With PET-OMat-S (machine-learned potential), we obtain for O2TeW (P4/mmm) an elastic stiffness coefficient c44 of 24.15 GPa. Calculations on HfSe8VZr2 (P3m1) with rev-vdW-DF2 yield a magnetic moment per atom of 0.09 μ_B/atom. With PET-OMat-S (machine-learned potential), we obtain for Rb2AgInBr6 (Fm-3m) (-1.2% biaxial strain in the (001) plane) an elastic strain energy of 1.241 meV/atom and an average in-plane stress (tensile positive) of -0.500 GPa. With SevenNet-0 (machine-learned potential), we obtain for O3P4Si3Y2 (P-421m) a lowest optical-branch frequency at the BZ center (negative for an imaginary mode) of 67.28 cm^-1. With GGA-PBE, we obtain for InN3Sc2 (C2/m) a mean Sc-site bond distance (CN = 4) of 2.171 Å. Calculations on Cl6Cs2InLi (P4/mmm) with GGA-PBEsol yield an electron band mass of 0.60 mₑ. With PET-OMAD-S+D3(BJ) (machine-learned potential), we obtain for ordered Sc0.25Ga0.5Al0.25N (Pm) a Voigt–Reuss–Hill shear modulus of 78.07 GPa and an E_VRH of 204.3 GPa. Calculations on HfNbNi2 (P4/mmm) with SevenNet-l3i5 (machine-learned potential) yield a compression modulus of 172 GPa. With GGA-PBEsol, we obtain for HfTaNb2N4 (P2/m) (at 2.5 GPa) a volume of 10.7 Å³/atom. With GGA-PBE, we obtain for BiCo4Ge (P-6m2) (remark: doubtful) a formation enthalpy of 0.35 eV atom⁻¹. With GGA-PBEsol, we obtain for Hf2InLiO6 (R3) (ε_[0001] = +2%, uniaxial) an average transverse strain of -0.341 %. With MACE-MPA-0+D3(BJ) (machine-learned potential), we obtain for ordered In0.25Ga0.75Se0.5S0.5 (P3m1) a lowest optical-branch frequency at the BZ center (negative for an imaginary mode) of 26.33 cm^-1. Calculations on Al3Co (P4/mmm) (under biaxial strain of +2.4% in the (001) plane) with WC yield a density of states within about 0.2 eV of the Fermi energy of 0.513 states/eV per atom and a mean Fermi speed of 5.203 10⁵ m/s. With GGA-PBE, we obtain for thiospinel iron thiochromite (external pressure of 5 GPa) (remark: doubtful: the average over energy may be far from the value at the Fermi level itself, and can even change the other way) a density of states within about 0.4 eV of the Fermi energy of 0.481 states/eV per atom and a DOS spin polarization near E_F of 83.33 %. Calculations on Co2PdSi6 (I4/mmm) with SevenNet-0 (machine-learned potential) yield a volume of 14.0 Å³/atom. Calculations on Cu2InO4Sc (P-3m1) (ε_[1-100] = +1%, uniaxial) with HSE yield a computed minimum direct band gap of 2.851 eV. Calculations on zinc metatitanate (Pm-3m) (external pressure of 8 GPa) with PET-OMAD-S (machine-learned potential) (remark: without LO-TO splitting) yield a highest phonon wavenumber at q = 0 (without LO–TO splitting) of 686 cm^-1. With GGA-PBEsol, we obtain for CaGe4LaPd4 (C2/m) (+3% strain along [010], no Poisson relaxation) a mean NN distance of 2.631 Å, a minimum distance from Ge to its nearest neighbors of 2.458 Å and a largest Ge–ligand distance in the first coordination shell of 2.565 Å. Calculations on ordered Mg0.5Zn0.5Al2O4 (F-43m) (ε_[001] = -2%, uniaxial) with rigid-ion Morse (force field) yield a volume of 9.3 Å³/atom. Calculations on elemental antimony (P4/mmm) with CHGNet 0.3.0 (machine-learned potential) yield a volume of 30.2 Å³/atom. Measurements on Sb (R-3m) find a volume of 29.96 Å³/atom (4 K, diffraction). Calculations on ordered CdSe0.5Te0.5 (P3m1) with GGA-PBEsol yield a Voigt–Reuss–Hill shear modulus of 14.05 GPa, an E_VRH of 38.25 GPa, an elastic stiffness coefficient c11 of 65.88 GPa, an elastic stiffness coefficient c12 of 38.24 GPa and an elastic stiffness coefficient c13 of 32.36 GPa. Calculations on AlC2Ta3 (P63/mmc) (under biaxial strain of +2% in the (0001) plane) with r²SCAN yield a density of states within about 0.4 eV of the Fermi energy of 0.242 states/eV per atom. Calculations on AlInMnNi (P4/mmm) (under biaxial strain of +2% in the (001) plane) with GGA-PBE yield a volume of 14.8 Å³/atom. Calculations on brookite (titania) (under biaxial strain of -1.2% in the (001) plane) with DFT-LDA yield a volume of 10.3 Å³/atom. Experiment gives unstrained TiO2 (Pbca) a volume of 10.72 Å³/atom (diffraction).